## GaVO4 (space group Cmmm)
GW (G0W0 from PBEsol) results
calculated band gap: 1.6 eV

## 2H-SiC (space group P63mc), +1.12% shear strain between [0001] and [1-100]
HSE06@PBE results
calculated band gap: 3.2 eV
expt.: unstrained SiC (2H, P63mc): band gap = 3.2 eV

## HfZrSi$_{2}$O$_{8}$ (space group #119)
HSE06@PBE results
calculated band gap: 7.0 eV

## Mg$_{2}$CdSnO$_{4}$ (space group #6)
LDA (VWN) results
calculated band gap: 0.5 eV

## MgTiO$_{3}$ (space group #160)
GW (G0W0 from PBE) results
calculated band gap: 3.3 eV
expt.: MgTiO3 (geikielite, R-3): band gap = 3.7 eV

## InSbSe$_{3}$ (space group #160), +1.5% isotropic strain within the (0001) plane
HSEsol results
calculated band gap: 0.8 eV
expt.: unstrained InSbSe3 (α, orthorhombic): band gap = 1.1 eV

## Cu$_{4}$Br$_{3}$Cl (space group #221)
GFN1-xTB (tight binding) results
calculated band gap: 1.3 eV

## 1T-SnSe$_{2}$, under uniaxial strain of +0.5% in the [1$\bar{1}$00] direction
PBE+D3(BJ) results
calculated band gap: 0.3 eV
expt.: unstrained SnSe2 (1T layered hexagonal (trigonal), P-3m1): band gap = 1.0 eV (optical absorption)